Calculated properties

LiZnSnSbO6 in R3 was studied in r2SCAN+rVV10, where its electron effective mass for density of states calculations equals 0.31 m₀, its density of states effective mass of holes mdh equals 4.63 m₀, its minimum interband spacing to the next-higher band over near-edge electron states equals 4.27 eV, its minimum directional electron effective mass equals 0.31 m₀, its maximum directional electron effective mass equals 0.33 m₀ and its abs(Ec↑ − Ec↓) equals 0.00 eV.
Nd3AsSe3 in I4132 was studied in a search for surface states (r2SCAN+rVV10) (remark: 4f levels left out), where its calculated extent of unoccupied surface states into the band gap equals 0.00 eV, its calculated extent of occupied surface states into the band gap equals 0.09 eV and its calculated energy range of the band gap covered by surface states equals 0.09 eV.
Ag was studied in r2SCAN+rVV10, where its bulk elastic modulus equals 113 GPa. Measurements on Ag (Fm-3m) find a bulk modulus of 101 GPa.
Within HSE06, BaSrC3 in P-1 is found to have a calculated lowest direct bandgap of 1.17 eV and a calculated Eg (with SOC) of 1.12 eV.
The (001) surface of AlP in Pbca (against: water) was studied in band alignment (HSE06, as a correction to r2SCAN+rVV10) (remark: about 0.3 eV more on a face of like energy), where its height of the HSE06 conduction band edge above the water reduction level at pH 7 equals 0.44 eV and its limiting overpotential available for splitting neutral water on the most stable crystal face at the HSE06 level equals 0.44 eV.
Cs6SiTeF8(110) in Fm-3m was studied in HSE06, as a correction to r2SCAN+rVV10 (remark: the crystal distorts in a learned potential), where its HSE06 ionisation potential (IP) equals 2.35 eV and its electron affinity (EA) from the HSE06 hybrid functional equals -1.11 eV.
K4Pt3Bi2 in P-62m (face: (0 0 1)) was studied in a learned potential, on slabs that it relaxed and DFT didn't, where its ⟨γ⟩_Wulff (MLIP-relaxed slabs, not DFT-relaxed) equals 0.38 J/m², its Wulff area fraction of the main facet family from slabs relaxed with a machine-learning potential but not with DFT equals 50 %, its flatness of the equilibrium crystal shape from slabs relaxed with a machine-learning potential rather than DFT equals 1, its elongation of the Wulff construction from slabs optimized with a machine learning interatomic potential but not with DFT equals 1.23, its sphericity of the equilibrium crystal shape from slabs relaxed with a machine-learning potential rather than DFT equals 0.93 and its proportion of the equilibrium habit covered by {001} faces, based on MLP-relaxed slabs without DFT re-relaxation equals 12 %.
CuBi2Sb2 in R-3m was studied in r2SCAN+D4, where its magnetic moment equals 0.00 μB/atom.
Within r²SCAN, Zn2Ge3Ta2O13(12-1) in P-1 is found to have an E_vac − E_VBM of 7.49 eV.
ZrRh2 in Pnma was studied in r²SCAN, where its heat of formation equals -0.80 eV per atom.
Within r2SCAN+rVV10, TiRuTe in F-43m is found to have a mean atomic volume of 18.8 Å³ per atom.
LuTe3 in P-1 was studied in r2SCAN+rVV10, where its shear modulus equals 13 GPa and its Young's modulus E equals 35 GPa.
MgZnSe2(201) in P-4m2 was studied in r²SCAN, where its surface energy per unit area equals 0.54 J/m².
Within r²SCAN, ScTaMn2Ni8 in P-4m2 is found to have a ρ of 9.00 g/cm3, an E_hull (compound itself excluded from the hull) of 33 meV atom⁻¹, a cohesive energy per atom of 4.94 eV per atom and a DOS at the Fermi level of 0.69 per eV per atom.
Within r²SCAN, BaSrSc8Os6Sb2 in P4mm is found to have a ρ of 8.39 g/cm3, an E_hull (compound itself excluded from the hull) of -2 meV atom⁻¹, a cohesive energy per atom of 5.64 eV per atom and a DOS at the Fermi level of 0.53 per eV per atom.
Ba2CuInO3Te in P4/nmm was studied in r2SCAN+rVV10, where its mean atomic volume equals 19.3 Å³ per atom.
MgTiTeO6 in P321 was studied in r²SCAN, where its heat of formation equals -2.31 eV per atom.
Within r²SCAN, Ca3Al2Hf2SiO12(100) in I41/acd (remark: may be polar) is found to have a surface energy per unit area of 1.98 J/m².
Within r²SCAN, RhAuSn2 in C2/m is found to have a shear modulus of 38 GPa and a Young's modulus E of 102 GPa.
The (30-31) surface of Tc3Ni in P63/mmc (no spin) was studied in r²SCAN, where its surface energy per unit area equals 3.09 J/m².
Within r²SCAN, Ca2Ni9B in P6/mmm is found to have a mean atomic volume of 12.8 Å³ per atom.
Within r²SCAN, Y2Co3Ga in R-3m is found to have a ρ of 7.05 g/cm3, an E_hull (compound itself excluded from the hull) of 90 meV atom⁻¹, a cohesive energy per atom of 4.46 eV per atom and a DOS at the Fermi level of 0.63 per eV per atom.
CaLaAlO4(100) in I4mm was studied in r²SCAN, where its surface energy per unit area equals 1.39 J/m².
A H_i center in spinel MgIn2O4 was studied in derived from HSE06, and from a hydrogen-like model (on r2SCAN's band mass), and from the study of a defect (r2SCAN, against HSE06's band edges), where its energy of formation of singly positively charged hydrogen with the Fermi energy at the hydrogen donor level equals 1.96 eV.
Within revTPSS, CrB-type NiB is found to have a mean atomic volume of 7.8 Å³ per atom. In experiments on it, the volume is 8.02 Å³/atom (diffraction).
Ag2CdSiS4 in Pc was studied in r²SCAN, where its heat of formation equals -0.58 eV per atom.
Within r²SCAN, Li8Zr4AsN7 in P3m1 is found to have a heat of formation of -1.16 eV per atom.
KIr8Ga6Bi2 in P4/mmm was studied in r²SCAN, where its bulk elastic modulus equals 76 GPa.
Within HSE06, CdGaAlSnAs4 in I-4 is found to have a calculated energy gap of 0.76 eV.
Ag3SF in R3c was studied in r²SCAN, where its heat of formation equals -0.52 eV per atom.
Within G0W0 from r2SCAN, K9Sb3H5Br in P1 (start: r²SCAN) is found to have a minimum direct G0W0 band gap (r2SCAN starting point) of 3.59 eV and an energy difference between the lowest direct and fundamental quasiparticle gaps (G₀W₀, r²SCAN starting point) of 0.00 eV.
Fe6GaTe2 in Cmcm was studied in r²SCAN, where its calculated energy gap equals 0.00 eV.